| compound | symmetry | system | functional | remark | result | measured |
|---|---|---|---|---|---|---|
| Sc2AgGa2 | P4/mbm | - | hybrid DFT (HSE06) | - | C33 127.6 GPa; C44 73.40 GPa; Poisson's ratio ν_H in the Hill approximation 0.225; longitudinal acoustic velocity (polycrystalline average) 5.277 km/s; polycrystalline shear wave velocity 3.143 km/s; Debye temperature Θ_D from the average sound velocity 387.6 K | - |
| CsPbBr3 | Cmcm | +2% uniaxial strain along [100] | DFT (LDA) | - | calculated band gap E_g 2.53 eV | - |
| Ta7Mo | C2/m | - | DFT (PBEsol) | - | calculated band gap E_g 0.00 eV | - |
| Mo2Se3Te | Cm | - | DFT (r2SCAN) | doubtful: it includes the strain energy of another functional's geometry | ΔH_f -0.54 eV atom⁻¹ | - |
| beta1-Ni3Si | - | +2% biaxial strain in the (110) plane | MS2 | - | volume per atom 10.5 Å³/atom | - |
| orthorhombic MgSiN2 | - | +1.6% uniaxial strain along [001], other dimensions held | hybrid DFT (HSE06) | - | ⟨d_NN⟩ 1.827 Å; minimum distance from N to its nearest neighbors 1.737 Å; maximum first-shell N–neighbour separation r_max 1.757 Å | - |
| ZrAgZn | P-62m | - | PET-MAD-S 1.6 (machine-learned potential) | - | lowest zone-centre optic mode frequency (negative when imaginary) 64.44 1/cm | - |
| C6H8N2O2 | P21/c | -1.2% biaxial strain in the (001) plane | HSE06+D3(BJ) | - | volume per atom 8.6 Å³/atom | unstrained C6H8N2O2 (P21/c): volume 9.31 Å³/atom (293 K, diffraction) |